Computed values

| Crystal | Space group | System | experimental value | Functional | Remark | Result |
|---|---|---|---|---|---|---|
| body-centered cubic V | - | (111)-plane biaxial strain: +1% | unstrained V (Im-3m): volume 13.85 Å³/atom (diffraction) | AM05 | - | volume per atom 13 Å³ per atom |
| Ti3Fe2Pd | P4/mmm | - | - | SG4 | without LO-TO splitting | highest phonon wavenumber at q = 0 (without LO–TO splitting) 336 1/cm |
| B4CoCu3Fe4 | Amm2 | - | - | PET-OMat-S (machine-learned potential) | - | wavenumber of the lowest-lying optical phonon at the Brillouin zone centre (negative if imaginary) 112.1 1/cm |
| SrTlO6I | P312 | - | - | HSE | - | mass per unit volume 6.215 g cm⁻³; average nearest-neighbor distance 1.991 Å; lattice parameter a 5.507 Å; lattice constant c 5.238 Å; mean bond length between the Sr site and its 6 nearest neighbours 2.562 Å |
| CoGa5Lu | P4/mmm | uniaxial [110] strain of +0.8% | - | GGA-PBEsol | - | volume per atom 16 Å³ per atom |
| C5FeO5 | C2/c | pressurized to 2 GPa | C5FeO5 (C2/c): a = 11.71, b = 6.8, c = 9.28 Å (X-ray diffraction, on the paper's own axes) | HSE06+D3 | - | lattice parameter a 11.23 Å; lattice parameter b 6.463 Å; lattice constant c 8.845 Å; mass per unit volume 2.136 g cm⁻³; average nearest-neighbor distance 1.201 Å; shortest Fe nearest-neighbour distance 1.773 Å |
| Al8AsGa2P4Sb5 | C2 | - | - | HSE | - | theoretical bandgap energy 1.4 eV |
| B2Co2Fe | P4/mbm | - | - | GGA-PBEsol | - | DOS within ~0.2 eV of EF 0.849 states/eV per atom; spin polarization P close to the Fermi level -14.74 %; Hill shear modulus 96.19 GPa; Young's modulus (Voigt–Reuss–Hill average) 259.8 GPa; elastic constant C11 367.3 GPa; elastic constant C12 233.4 GPa |
| Cd5SSe5Zn | P3m1 | (0001)-plane biaxial strain: -3%, cell clamped out of plane | - | GGA-PBEsol | - | me* 0.07 mₑ |
| Ga2NP | Amm2 | - | - | r²SCAN | doubtful: it includes the strain energy of another functional's geometry | E_f 0.0 eV per atom |
| Ti4W | C2/m | - | - | MACE-MPA-0 (machine-learned potential) | - | B0 145 GPa |
| CoCu2I4 | Fmm2 | (001)-plane biaxial strain: +2.25% | - | r²SCAN | - | magnetic moment per atom 0.0 μB/atom |
| Mg5SSeTe3 | R3m | - | - | r²SCAN | - | volume per atom 30 Å³ per atom |
| MoAu4 | C2/m | - | - | WC | - | DOS within ~0.4 eV of EF 0.792 states/eV per atom; maximum site-projected spin moment 1.429 μ_B |
| Hf2Co6B | Fm-3m | +1.5% biaxial strain in the (001) plane | - | SCAN | - | magnetic moment per atom 0.3 μB/atom |
| Pb4Zn2Se3Te3 | C2/m | at 3 GPa | - | HSE | - | theoretical bandgap energy 0.3 eV |
| S6Ta3W | R3 | uniaxial [11-20] strain of +0.8% | - | HSE | - | DOS within ~0.2 eV of EF 0.413 states/eV per atom |
| GaSeTeTl | R3m | - | - | HSE06+D3(BJ) | - | theoretical bandgap energy 0.2 eV |
| Ni5Ge | C2/m | - | - | r²SCAN | - | E_f -0.1 eV per atom |
| Co3Ge2Nb3Si | P-62m | - | - | r²SCAN | doubtful: it includes the strain energy of another functional's geometry | E_f -0.4 eV per atom |
| In2NiYb | Cmcm | uniaxial [010] strain of -3% | unstrained In2NiYb (Cmcm): volume 21.08 Å³/atom (diffraction) | GGA-PBEsol | - | volume per atom 20 Å³ per atom |
| AuCoRh6 | P4/mmm | - | - | r²SCAN | not the ground state | DOS within ~0.4 eV of EF 1.334 states/eV per atom; maximum site-projected spin moment 2.256 μ_B |
| C8H24N6NiO4 | P-1 | - | - | LDA+U | - | maximum site-projected spin moment 1.692 μ_B |
| C18H10F2N2O4 | P-1 | - | volume 10.92 Å³/atom (293 K, diffraction) | LDA | - | volume per atom 9 Å³ per atom |
| MoSe2 | P-6m2 | pressurized to 4 GPa | MoSe2 (P63/mmc): electron mass 0.8 m_e (monolayer) | GFN1-xTB (tight binding) | doubtful: it relaxed to a cell whose proportions differ from the given one's by over 8% | me* 0.85 mₑ |
| EuNi2In2 | C2/m | - | - | r²SCAN | - | B0 71 GPa |
| C5CrHfTi3 | R3m | (0001)-plane biaxial strain: -1.5% | - | r²SCAN | - | lattice parameter a 3.032 Å; lattice constant c 37.74 Å; mass per unit volume 7.196 g cm⁻³; average nearest-neighbor distance 2.139 Å; shortest Ti nearest-neighbour distance 2.152 Å; first-shell Ti bond distance (max.) 2.162 Å |
| VFeRhPt | Pmmm | - | - | MACE-MPA-0 (machine-learned potential) | without LO-TO splitting | highest phonon wavenumber at q = 0 (without LO–TO splitting) 216 1/cm |
| Cu3N | Pm-3m | - | Cu3N (Pm-3m): smallest direct gap 1.9 eV (direct Tauc gap, N-rich film sputtered in N2+Ar at 5.0 Pa, surface oxidised, transmission) | r²SCAN | - | theoretical lowest direct bandgap 0.811 eV |
| Br4Li2Mg | Cmmm | - | - | GGA-PBEsol | doubtful | directionally averaged hole effective mass (harmonic mean) 0.875 mₑ |
| Cl6Rb2Re | Fm-3m | - | - | HSE | - | maximum site-projected spin moment 2.616 μ_B |
| β-CCuNS | R3m | uniaxial [11-20] strain of +1.6% | unstrained CCuNS (Pbca): volume 16.53 Å³/atom (diffraction) | r²SCAN | - | volume per atom 17 Å³ per atom |